Calculated properties

| compound | symmetry | case | method | remark | result | measured |
|---|---|---|---|---|---|---|
| MgMoN2 | P63/mmc | - | TASK | - | mean electron effective mass 0.56 m_e | - |
| Li3Mg | Fm-3m | - | LDA | - | calculated band gap 0.00 eV | - |
| Pb2SSe | R3m | - | optPBE-vdW | - | formation energy -0.59 eV/atom | - |
| RhNiAgIn3 | Amm2 | (001) in-plane biaxial strain of +2%, no out-of-plane cell relaxation | r2SCAN | - | mean distance to the nearest neighbour 2.771 Å; shortest distance from Ni to its first shell of neighbours 2.688 Å; longest distance from Ni to its first shell of neighbours 2.870 Å | - |
| Ni3AgIn4 | P4/mmm | P4/mmm order with 50% unlike pairs | r2SCAN | - | calculated band gap 0.00 eV | - |
| InAlPSb | P-4m2 | - | TASK | - | calculated smallest direct gap 1.093 eV | - |
| mercuric telluride | Pnma | - | rev-vdW-DF2 | - | bulk modulus 21 GPa | HgTe (zincblende, F-43m): bulk modulus = 43 GPa |
| Cr7Ir | P4/mmm | - | r2SCAN | doubtful | density of states within about 0.2 eV of the Fermi level 0.693 states/eV per atom; spin polarisation near the Fermi level 89.11 %; largest spin moment on one atom 2.952 μB | - |
| PbSn2S3 | P-3m1 | on the lattice of PbSn2Se3 | GW (G0W0 from HSE06) | - | calculated smallest direct gap 0.568 eV | - |
| CsRbNaYCl6 | F-43m | - | LDA | doubtful | hole mass (harmonic mean over directions) 1.679 m_e | - |
| Y4Hf3Ge3O18 | Cm | - | r2SCAN0 | - | calculated band gap 6.59 eV | - |
| Y3Co7Pt2 | R-3m | - | r2SCAN | - | volume 15.5 Å³/atom | - |
| zinc tungsten oxide | P2/c | - | PET-OMAD-S (machine-learned potential) | - | volume 10.9 Å³/atom | volume = 11.03 Å³/atom (diffraction) |
| Mg2Pb5Se2Te5 | R3m | - | MS0 | doubtful: the gap is so narrow that the bands may be crossed or inverted | calculated band gap 0.14 eV | - |
| FeNi2Ga | Fm-3m | parallel (FM) spin order | LDA (VWN) | - | net magnetic moment 0.78 μB/atom | FeNi2Ga (orthorhombic martensite): saturation moment per atom = 0.792 μB (5 K) |
| Co3AgAl4 | P4/mmm | at 3 GPa | AM05 | - | volume 12.2 Å³/atom | - |